| compound | space group | system | method | result | lab value |
|---|---|---|---|---|---|
| NbSiC2 | P3m1 | -0.8% biaxial strain in the (0001) plane | PET-OMat-S (machine-learned potential) | energy relative to the unstrained structure 1.838 meV atom⁻¹; mean in-plane normal stress in the tension-positive convention -2.880 GPa | - |
| Mn2 Pb1 Sm2 | P4/mbm | - | PBE | volume 23.8 Å³ per atom | - |
| Cu1 La2 Si1 | P4/mmm | - | PBE | calculated band gap 0.00 eV | - |
| Ca1 Cd1 F4 | R-3m | ε_biax = +1.5% in the (10-10) plane | GLLB-SC | electron effective mass 0.70 mₑ | - |
| C1 Si11 | Cm | - | PBE | volume 18.5 Å³ per atom | - |
| Hf1 Si4 Ti2 Zr1 | Pm | - | vdW-DF | formation energy -0.67 eV/atom | - |
| S2 Ti1 | Fm-3m | at 4 GPa | GFN1-xTB (tight binding) | volume 16.4 Å³ per atom | S2 Ti1 (C2/m) at ambient pressure: volume = 39.12 Å³/atom (diffraction) |
| Ta2CN | Pmmn | - | PBEsol | DOS near E_F (about ±0.4 eV) 0.367 states/eV per atom | - |